First-principles data

At the PET-OMAD-S (machine-learned potential) level, RuCuGa [I4mm] (remark: without LO-TO splitting) shows a highest phonon wavenumber at q = 0 (without LO–TO splitting) of 231 cm⁻¹.
According to SevenNet-l3i5 (machine-learned potential), NaMn2InSe4 [I-42m] (remark: without LO-TO splitting) has a highest phonon wavenumber at q = 0 (without LO–TO splitting) of 191 cm⁻¹.
According to DFT-PBE, rock-salt lanthanum monosulfide [Fm-3m] has a volume of 25 Å3/atom. When it is measured, the volume is 24.24 Å³/atom (diffraction).
At the SevenNet-l3i5 (machine-learned potential) level, Sr2BiNbO6 [P4/mmm] shows a heat of formation of -2.2 eV/atom.
At the DFT-PBEsol level, Ba2BiTaO6 [Amm2] shows a heat of formation of -2.5 eV/atom.
According to BLYP, FeCoPdCu [Pmmm] has a magnetic moment per atom of 1.2 Bohr magnetons per atom.
According to DFT (LDA), CsCl-type CuZr ((111) in-plane biaxial strain of +3%, no out-of-plane cell relaxation) has a lowest q = 0 optical phonon frequency ν_opt (minus sign if imaginary) of 132.5 cm⁻¹.
At the DFT-PBE level, MnFePd6 [P4/mmm] shows a volume of 15 Å3/atom.
At the r2SCAN+rVV10 level, WTiV2O8 [C2/m] shows a magnetic moment per atom of 0.3 Bohr magnetons per atom.
According to PET-OMat-S (machine-learned potential), SrMg2N2 [P-3m1] (remark: without LO-TO splitting) has a highest phonon wavenumber at q = 0 (without LO–TO splitting) of 475 cm⁻¹.
According to DFT-PBEsol, Sc5AlN6 [P-6m2] has a directional harmonic mean hole mass ⟨1/m_h*⟩⁻¹ of 0.356 mₑ, a Hill-averaged shear modulus G_H of 73.31 GPa, a Young's modulus E in the Hill approximation of 192.9 GPa and a ν (Hill average) of 0.316.
At the DFT (LDA) level, NiBe [Pm-3m] shows a volume of 8 Å3/atom.
According to DFT-PBE, Nb2AsP [Imm2] (-1.5% [010] uniaxial strain) (remark: doubtful) has a near-Fermi-level density of states (DOS, window half-width ≈ 0.2 eV) of 0.172 states/eV per atom.
According to DFT (r2SCAN), Na2VFeO4 [C2] has a maximum local spin moment of 4.130 Bohr magnetons.
According to RPBE, Sn2GeSiO8 [I-4] has a calculated VBM–CBM gap of 1.2 eV.
According to r2SCAN+rVV10, TiMo2WTe8 [Pmm2] (+3% biaxial strain in the (010) plane) has a calculated VBM–CBM gap of 0.0 eV.
At the DFT (LDA) level, TiSiC2 [P3m1] shows a calculated lowest direct band-gap energy E_dir of 0.970 eV.
According to MACE-MPA-0+D3(BJ) (machine-learned potential), cubic VFeSb has a volume of 16 Å3/atom.
At the PET-OMAD-S (machine-learned potential) level, beta-nickel monoaluminide (-1% [111] uniaxial strain) shows a total energy per atom referenced to zero strain of 1.051 meV/atom and a uniaxial stress σ (positive in tension) of -2.895 GPa.
At the rigid-ion Morse (force field) level, Sn3SiO8 [R-3] ((0001) in-plane biaxial strain of +2.4%, no out-of-plane cell relaxation) shows a total energy per atom referenced to zero strain of 21.76 meV/atom and an avg. in-plane stress (+ = tension) of 13.26 GPa.
At the DFT (r2SCAN) level, CaGe2 (calcium digermanide) [P-3m1] shows a volume of 23 Å3/atom.
At the DFT (r2SCAN) level, La3Mn5TiO14 [P321] shows a maximum local spin moment of 4.070 Bohr magnetons.
According to DFT (r2SCAN), In2AlP2As [P3m1] has a directional harmonic mean hole mass ⟨1/m_h*⟩⁻¹ of 0.208 mₑ.
According to DFT-PBE, Sr2RuSnO6 [I4/m] ((100) biaxial strain, ε = -0.5%) (remark: not the ground state) has a volume of 13 Å3/atom.